First-principles data

Substitutional palladium in bcc W (substituted fraction x = 1/32) was studied in HSE06 (remark: doubtful), where its substitution energy E_sub equals 1.51 eV.
In the lab, LaSi (Pnma) shows a volume of 25.16 Å³/atom (diffraction). Within HSE06, orthorhombic LaSi [No. 63] is found to have a V/N of 25.5 Å3/atom.
Within r2SCAN-L, a (100) film of NiAgZn4 (about 13 Å thick ({001} on the underlying tetragonal axes)) is found to have an electron work function of 3.75 eV.
A (100)-oriented surface of orthorhombic BaCaZnBi2 [No. 36] (slab thickness = 9.5 Å) was studied in LDA (remark: doubtful: it includes the strain energy of another functional's geometry), where its γ_surf equals 0.78 J/m2.
When IrSi (Pnma) is measured, the work function is 5.08 eV (photoemission in UHV). Within HSE06, a (100)-oriented surface of monoclinic IrSi [No. 14] (slab thickness = 4.2 Å) is found to have an electron work function of 5.28 eV.
tetragonal Ta8Rh [No. 139] was studied in r2SCAN, where its near-Fermi-level density of states (DOS, window half-width ≈ 0.2 eV) equals 0.840 states/eV per atom.
The neutral zirconium vacancy (14-fold site) in hexagonal Zr6MnSn2 [No. 189] (27-atom supercell) was studied in r2SCAN, where its maximum host-atom displacement equals 0.249 Å.
Within HSE06, a (010)-oriented surface of monoclinic Zr2NiSi2 [No. 12] (slab thickness = 3.9 Å) (remark: doubtful: it includes the strain energy of another functional's geometry) is found to have a γ_surf of 2.40 J/m2.
Within v2-sregTM, a (0001)-oriented surface of rhombohedral Ni3Se2 [No. 155] (slab thickness = 4.7 Å) is found to have a calculated band gap of 0.00 eV.
The (100) surface of BaLaFeO4 [I4mm] (7.5 Å film) was studied in PBEsol, where its electron work function equals 3.11 eV.
Vanadium incorporated on the titanium sublattice (next to 8 Mn) in tetragonal Ti4Mn3Fe [No. 123] (substituted fraction x = 1/16) was studied in PBEsol, where its substitution energy E_sub equals -0.22 eV.
Within PBEsol, tetragonal MnRh4CuGa2 [No. 123] (remark: not the ground state) is found to have a near-Fermi-level density of states (DOS, window half-width ≈ 0.4 eV) of 0.714 states/eV per atom, a spin polarization near the Fermi level of 34.09 % and a max. atomic spin moment ms of 3.309 Bohr magnetons.
Within r2SCAN+rVV10+SOC, an isolated sheet of tetragonal RuS [No. 129] (1L) is found to have a cleavage energy of 0.43 J/m2.
Within MS-B86bl, HfTaSe2Te2 [C2/m] is found to have a calculated band gap of 0.00 eV.
orthorhombic Ta6MnFeIr8 [No. 71] was studied in PET-OMat-S (machine-learned potential), where its V/N equals 15.4 Å3/atom.
A (100)-oriented surface of tetragonal In2GaP2Sb [No. 119] (slab thickness = 10.5 Å) was studied in HSE06, where its E_vac − E_CBM equals 3.91 eV.